r²SCAN gives tetragonal Sr4WCr3O12 (No. 123) a largest spin moment on one atom of 2.680 μB.
GGA-PBEsol predicts that monoclinic Sc2BiFeO6 (No. 8) has a largest spin moment on one atom of 3.785 μB.
LDA+U predicts that CdCl2-type CoCl2 (No. 166) (+0.8% [11-20] uniaxial strain) has a largest spin moment on one atom of 2.692 μB. In experiments on unstrained CoCl2 (rhombohedral, R-3m), the ordered moment is 3 μB (for Co, neutron diffraction).
GGA-PBE gives CCTO (CaCu3Ti4O12) ((001) biaxial strain, ε = -0.75%) a largest spin moment on one atom of 0.559 μB, an energy relative to the unstrained cell of 1.694 meV/atom and a mean in-plane stress, positive in tension of -3.156 GPa. Experimentally, CaCu3Ti4O12 (Im-3) has an ordered moment of 0.796 μB (for Cu, at 2 K, by neutron diffraction, on a single crystal).
GGA-PBEsol predicts that spinel CdCr2O4 (Fd-3m) (remark: doubtful) has a largest spin moment on one atom of 2.429 μB.
LDA gives Ge2VAsS5 (P3m1) (on the lattice of Ge2VSbS5) a largest spin moment on one atom of 1.905 μB.
PBE+U predicts that cubic LiMnF3 (No. 221) has a largest spin moment on one atom of 4.681 μB.
HSEsol gives cubic FeSe (No. 225) (remark: not the ground state) a largest spin moment on one atom of 3.648 μB.
GGA-PBEsol gives rhombohedral Li4Fe3NiO8 (No. 166) a largest spin moment on one atom of 1.205 μB.
HSEsol predicts that orthorhombic CrGaS2Cl2 (No. 25) (in the CrGaS2Br2 lattice) has a largest spin moment on one atom of 3.077 μB.
r2SCAN+rVV10 gives CoF2 (P42/mnm) a largest spin moment on one atom of 2.591 μB. Measurements on it find an ordered moment of 2.57 μB (for Co, at a low temperature).
GGA-PBE gives hexagonal Mn3Sn (No. 194) ((0001) biaxial strain, ε = +0.5%) a largest spin moment on one atom of 1.826 μB. Experiment gives unstrained Mn3Sn (P63/mmc) an ordered moment of 3 μB (for Mn, by neutron diffraction).
GGA-PBE predicts that tetragonal EuPd2Ge2 (No. 129) ((110) plane strained biaxially by +1.5%, remaining dimensions unchanged) has a largest spin moment on one atom of 6.499 μB, an energy relative to the unstrained cell of 4.958 meV/atom and a mean in-plane stress, positive in tension of 2.853 GPa.
PBE+U predicts that trigonal NaMgVF6 (No. 163) has a largest spin moment on one atom of 1.890 μB.
r²SCAN predicts that monoclinic MnZnS2 (No. 8) ((010) biaxial strain, ε = -2%) has a largest spin moment on one atom of 4.093 μB.
PBE+U predicts that MnFe2Ga3O9 (Cmcm) has a largest spin moment on one atom of 4.200 μB.
PBE+U predicts that tetragonal Sr2RuMnO6 (No. 87) has a largest spin moment on one atom of 3.850 μB.
GGA-PBE gives tetragonal LaCr4C4 (No. 86) a largest spin moment on one atom of 0.790 μB.
GGA-PBEsol predicts that Cd2MnSiO6 (Fm-3m) (remark: not the ground state) has a largest spin moment on one atom of 2.252 μB.
PBE+U predicts that monoclinic Co3VAsO8 (No. 12) has a largest spin moment on one atom of 2.730 μB.
GGA-PBE predicts that monoclinic La4Co2Sn5 (No. 12) has a largest spin moment on one atom of 0.530 μB.
r²SCAN gives rhombohedral CoTiO3 (No. 148) a largest spin moment on one atom of 2.670 μB. As measured, CoTiO3 (R-3) has an ordered moment of 3.08 μB (ilmenite, for Co, 1.5 K, neutron powder diffraction).
PW91 predicts that trigonal NiAs2O6 (No. 162) ((0001) biaxial strain, ε = +2%) has a largest spin moment on one atom of 1.638 μB. Experiment gives unstrained NiAs2O6 (P-31m) an ordered moment of 2.11 μB (for Ni).
GGA-PBE gives tetragonal CoSbO4 (No. 119) ((100) biaxial strain, ε = +0.8%) (remark: doubtful) a largest spin moment on one atom of 0.943 μB.